{"compound": "barium bismuth oxide", "space_group": "R3, rhombohedral", "method": "MS0", "average volume per atom [Å3/atom]": 18, "measured": "BaBiO3 (C2/m): volume 16.51 Å³/atom (diffraction)"}
{"compound": "Zn₃Cd₂HgTe₆", "space_group": "P3m1, trigonal", "method": "GGA-PBEsol", "average volume per atom [Å3/atom]": 31}
{"compound": "Pt₃Ni₂Au", "space_group": "P4/mmm, tetragonal", "system": "at 5 GPa", "method": "r2SCAN meta-GGA", "remark": "doubtful", "average volume per atom [Å3/atom]": 14}
{"compound": "Cs2CaTeS", "space_group": "Ima2", "method": "HSE12", "average volume per atom [Å3/atom]": 44}